{"formula": "MgGa2HfO6", "sg": "R3, No. 146", "xc": "DD-r2SCANH", "calculated band gap [eV]": 6.52}
{"formula": "PdIn2", "sg": "Fm-3m", "xc": "PET-OMat-S (machine-learned potential)", "longitudinal speed of sound in a polycrystal [km/s]": 3.439, "transverse speed of sound in a polycrystal [km/s]": 1.549, "elastic Debye temperature [K]": 184.0}
{"formula": "Al2TeSe", "sg": "P-6m2", "xc": "HSE06+D3", "density [g/cm³]": 3.805, "mean distance to the nearest neighbour [Å]": 2.541, "lattice constant a [Å]": 3.906, "lattice constant c [Å]": 17.21, "mean distance from the Al site to its 4 nearest neighbours [Å]": 2.559}
{"formula": "MoRu6Co", "sg": "Cmm2", "xc": "MS-B86bl", "density of states within about 0.2 eV of the Fermi level [states/eV per atom]": 0.940}
{"formula": "Pb3P2Se6", "sg": "P-3, No. 147", "case": "uniaxial [1-100] strain of +1%", "xc": "r2SCAN", "electron effective mass [electron masses]": 0.43}
{"formula": "ordered Ga0.5Al0.5As0.125P0.125Sb0.75", "sg": "Cm, No. 8", "case": "at p = 3 GPa", "xc": "MS-PBEl", "calculated band gap [eV]": 0.00}
{"formula": "Mg3Y4Ga", "sg": "P4/mmm, No. 123", "xc": "PBEsol", "reflectance at 589 nm [%]": 55.63, "refractive index at 589 nm": 2.652, "extinction coefficient at 589 nm": 3.251, "refractive index at 193 nm": 0.815, "extinction coefficient at 193 nm": 2.153}
{"formula": "SC16 GaAs", "sg": "Pa-3", "case": "+1.6% biaxial strain in the (001) plane", "xc": "r2SCAN", "density [g/cm³]": 5.564, "mean distance to the nearest neighbour [Å]": 2.421, "shortest distance from Ga to its first shell of neighbours [Å]": 2.421, "longest distance from Ga to its first shell of neighbours [Å]": 2.547, "strain normal to the (001) plane [%]": -0.819, "measured": "unstrained GaAs (cubic, F-43m): density = 5307 kg/m³ (single crystal)"}
{"formula": "Sr3MgZr4O12", "sg": "P-42m, No. 111", "xc": "PBEsol", "hole mass (harmonic mean over directions) [m_e]": 1.068}
{"formula": "Mo2Co5Rh", "sg": "Amm2, No. 38", "xc": "HSE03", "density of states within about 0.2 eV of the Fermi level [states/eV per atom]": 0.544, "spin polarisation near the Fermi level [%]": 23.86, "largest spin moment on one atom [μB]": 1.698}
{"formula": "ordered InP0.6As0.4", "sg": "C2, No. 5", "xc": "r2SCAN", "electron effective mass [electron masses]": 0.05}
{"formula": "MgIn2S4", "sg": "P63mc, No. 186", "case": "uniaxial [1-100] strain of -1%", "xc": "r2SCAN+D3(BJ)", "volume [Å³ per atom]": 23.3, "measured": "unstrained MgIn2S4 (Fd-3m): volume = 21.80 Å³/atom (diffraction)"}
{"formula": "CoRh2Te2Se2", "sg": "Imma", "xc": "PET-OMAD-S (machine-learned potential)", "volume [Å³ per atom]": 20.1}
{"formula": "Sr2FeNbO6", "sg": "I4/m", "xc": "PBEsol", "remark": "not the ground state", "volume [Å³ per atom]": 12.4}
{"formula": "Y2Sb", "sg": "P4/nmm, No. 129", "xc": "vdW-DF-cx", "remark": "without LO-TO splitting", "highest zone-center phonon [cm⁻¹]": 188}
{"formula": "BeAs2", "sg": "C2/c, No. 15", "case": "biaxially strained by +1.6% in the (001) plane, cell otherwise fixed", "xc": "r2SCAN", "electron effective mass [electron masses]": 0.17}
{"formula": "Pd4AgAuSn2", "sg": "P4/nmm, No. 129", "xc": "PBEsol", "extinction coefficient at 589 nm": 2.359, "extinction coefficient at 193 nm": 1.828}
{"formula": "RuNi3Ti3Al", "sg": "R3m, No. 160", "xc": "r2SCAN", "formation energy [eV per atom]": -0.33}
{"formula": "In6AlP7", "sg": "R3m, No. 160", "xc": "PBEsol", "volume [Å³ per atom]": 24.7}
{"formula": "α-B2O3", "case": "uniaxial [0001] strain of +3%", "xc": "PBEsol", "calculated smallest direct gap [eV]": 6.532}
{"formula": "C10H12Br2CuN4O2", "sg": "P-1, No. 2", "case": "at p = 1 GPa", "xc": "HSE06+D3(BJ)", "calculated band gap [eV]": 2.45}
{"formula": "PbMnZnF6", "sg": "P312", "xc": "WC", "electron effective mass [electron masses]": 0.59}
{"formula": "InMgSb", "sg": "R3m", "case": "-2.4% biaxial strain in the (0001) plane", "xc": "r2SCAN", "volume [Å³ per atom]": 27.0}
{"formula": "ZrScB4", "sg": "P6/mmm, No. 191", "xc": "PET-OMAD-S (machine-learned potential)", "formation energy [eV per atom]": -1.01}
{"formula": "Ta4C3P", "sg": "R-3m", "xc": "WC", "density of states within about 0.2 eV of the Fermi level [states/eV per atom]": 0.382}
{"formula": "Ga3AuO6", "sg": "P-1, No. 2", "xc": "PBEsol", "volume [Å³ per atom]": 10.9}
{"formula": "SiI3At", "sg": "Pmn21", "xc": "r2SCAN+D3(BJ)", "calculated band gap [eV]": 2.39}
{"formula": "Sc3Au2Ga4", "sg": "C2/m, No. 12", "xc": "PBEsol", "density of states within about 0.2 eV of the Fermi level [states/eV per atom]": 0.554}
{"formula": "ICl3", "sg": "P-1, No. 2", "case": "at p = 1.5 GPa", "xc": "r2SCAN+D3(BJ)", "hole mass (harmonic mean over directions) [m_e]": 1.989}
{"formula": "CsTlPdSe2", "sg": "Imm2, No. 44", "xc": "PBEsol", "volume [Å³ per atom]": 29.1}
{"formula": "CoRhCl6", "sg": "R-3, No. 148", "case": "at p = 12 GPa", "xc": "HSE06", "calculated smallest direct gap [eV]": 1.730, "largest spin moment on one atom [μB]": 0.000}
{"formula": "Au3Ga", "sg": "R3, No. 146", "xc": "SCAN+rVV10", "density of states within about 0.4 eV of the Fermi level [states/eV per atom]": 0.226}